Simulation summary

Formula; Symmetry; Case; Functional; Remark; Result; expt.
ordered Cd₀.₅Hg₀.₅Se₀.₂₅S₀.₂₅Te₀.₅; No. 25; -0.75% isotropic strain within the (010) plane; DFT (PBEsol); -; "first-shell Se bond distance (max.) 2.697 Å; lattice strain Δd/d0 of the (010) planes 0.740 %"; -
GaAuTe₂; No. 164; -; DFT-LDA; -; "mean density of states in a window of roughly ±0.2 eV centred on EF 0.420 states/eV per atom; average Fermi velocity 7.730 10⁵ m/s"; -
In₆TeSSe₄; -; sheet; DFT (r2SCAN); doubtful; electron affinity (EA) 4.17 eV; -
Al₂BiTiO₆; No. 146; -; DFT (PBE); doubtful: it includes the strain energy of another functional's geometry; heat of formation -2.36 eV/atom; -
Ga₆PdMg; No. 123; -; DFT (PBE); -; heat of formation -0.19 eV/atom; -
InGaTeSe; P2/m; -; DFT (r2SCAN); -; mean density of states in a window of roughly ±0.4 eV centred on EF 0.345 states/eV per atom; -
cobalt(II) telluride (CoTe); No. 194; -; PBE+SOC; -; electronic density of states at the Fermi level N(EF) 0.842 states/eV per atom; -
B2 potassium chloride; No. 221; -; GW (G0W0 from PBE); -; computed Eg 7.84 eV; KCl (Fm-3m): band gap = 8.5 eV
VLi₈O₅F; No. 173; -; DFT (r2SCAN); -; net magnetization 0.13 Bohr magnetons per atom; -
alpha-manganese telluride; -; -3% (0001) biaxial strain, out-of-plane dimension fixed; DFT (PBEsol); -; computed Eg 0.00 eV; unstrained MnTe (NiAs type, P63/mmc): band gap = 1.3 eV (bulk crystal)
WMoS2Se2; Cm; +1% biaxial strain in the (100) plane, other dimensions held; GFN1-xTB (tight binding); -; computed minimum direct energy gap 0.849 eV; WMoS2Se2 (alloy, P63/mmc): optical gap = 1.74 eV (nanostructure, UV-Vis absorbance)
In₂YN₃; No. 71; -; DFT-LDA; -; computed Eg 0.29 eV; -
CrTa₂N₃; No. 174; -; DFT (PBEsol); -; "mass per unit volume 12.08 g/cc; average distance from each atom to its closest neighbor 2.042 Å; lattice constant a 5.056 Å; lattice parameter c 2.832 Å; average Cr-site bond length (6 nearest neighbors) 2.068 Å"; -
ordered Ba₀.₅Sr₀.₅FI; No. 166; -; vdW-DF-C09; -; effective mass of electrons 0.67 m₀; -
rubidium lead trichloride (RbPbCl₃); No. 221; under 2 GPa pressure; DFT (PBE); -; frequency of the lowest Γ-point optical mode (negative values denote imaginary frequencies) -33.63 cm-1; -
ordered AlSe₀.₇₅S₀.₂₅; No. 156; -; PBE+D3; -; computed Eg 1.20 eV; -
Ni₂BaSi₂O₇; No. 63; -; PBE+U; -; max. atomic spin moment ms 1.800 μ_B; -
Mn2FeO3; P-3m1; -; DFT (PBEsol); -; "mean density of states in a window of roughly ±0.2 eV centred on EF 0.672 states/eV per atom; spin polarization ratio near the Fermi energy 7.38 %; max. atomic spin moment ms 4.121 μ_B"; -
antiperovskite Ca3SnO; Pm-3m; -; DFT (PBEsol); doubtful; frequency of the lowest Γ-point optical mode (negative values denote imaginary frequencies) 115.3 cm-1; -
TaIr3O8; Cmmm; -0.75% uniaxial strain along [001]; DFT (PBE); -; "first-shell Ir bond distance (max.) 2.080 Å; average Poisson strain 0.298 %"; -
ordered Sc₀.₂₅In₀.₂₅Al₀.₅N; No. 156; -2% isotropic strain within the (101̄0) plane; DFT (PBEsol); -; "lattice parameter c 10.42 Å; mass per unit volume 4.548 g/cc; average distance from each atom to its closest neighbor 1.948 Å; minimum first-shell coordination distance d_min of In 2.076 Å; first-shell In bond distance (max.) 2.184 Å; lattice strain Δd/d0 of the (101̄0) planes 1.792 %"; -
PdCoFe; No. 44; -; revTPSS; doubtful: it includes the strain energy of another functional's geometry; heat of formation 0.05 eV/atom; -
ordered Sn₀.₃₇₅Ge₀.₆₂₅; No. 6; -; r²SCAN+D3(BJ); -; average volume per atom 26.9 Å³ per atom; -
delta′-niobium nitride; -; ε_[0001] = -1%, uniaxial; optB88-vdW; -; "mean density of states in a window of roughly ±0.2 eV centred on EF 0.205 states/eV per atom; average Fermi velocity 4.547 10⁵ m/s; E(ε) − E(0) 1.884 meV per atom; uniaxial stress σ (positive in tension) -5.656 GPa"; -